Within DFT-r2SCAN, hafnium zirconium sulfide (Hf2Zr3S10) in I4/mmm, tetragonal (remark: doubtful: it includes the strain energy of another functional's geometry) is found to have a formation energy per atom of -1.5 eV per atom.
titanium dioxide-B was studied in rigid-ion Morse (force field) (remark: doubtful: it relaxed to a cell whose proportions differ from the given one's by over 8%), where its V/N equals 12 Å^3/atom. When TiO2 (P42/mnm) is measured, the volume is 10.39 Å³/atom (300 K, diffraction).
the Fe-Pt-Ni compound Fe2Pt3Ni3 in P4mm, tetragonal was studied in DFT-PBE, where its density of states within about 0.2 eV of the Fermi energy equals 0.895 states/eV per atom, its spin polarization ratio near the Fermi energy equals -58.34 % and its largest local magnetic moment (spin contribution) equals 3.036 μ_B.
Al4AsSb3 in R3m, rhombohedral was studied in DFT-r2SCAN, where its mh* (harmonic average over directions) equals 0.218 mₑ.
ZrCu in Pm-3m (+0.75% biaxial strain in the (001) plane) was studied in DFT-PBE, where its V/N equals 17 Å^3/atom.
magnesium zinc selenide (MgZnSe2) in P-4m2, tetragonal ((100) in-plane biaxial strain of -0.5%) was studied in DFT-PBE, where its me* equals 0.14 mₑ.
lead tin titanium oxide (Pb2SnTiO6) in I4mm, tetragonal was studied in AM05, where its V/N equals 13 Å^3/atom.
Within SCAN, TaMoN in P4/nmm (+1.6% uniaxial strain along [100]) is found to have a calculated band gap of 0.0 eV.
cubic potassium cadmium fluoride (pressure: 12 GPa) was studied in DFT-r2SCAN, where its me* equals 0.47 mₑ.
barium hafnium oxide (Ba3Hf2O7) in I4/mmm, tetragonal (pressure: 1.5 GPa) was studied in DFT-HSE06, where its calculated band gap equals 5.2 eV.
Within DFT-PBE, β-manganese dioxide ((100) in-plane biaxial strain of -1%) is found to have a net magnetization of 0.0 μB per atom.
B2 MnNi was studied in DFT-PBE, where its V/N equals 12 Å^3/atom. Experimentally, MnNi (Pm-3m) has a volume of 13.23 Å³/atom (diffraction).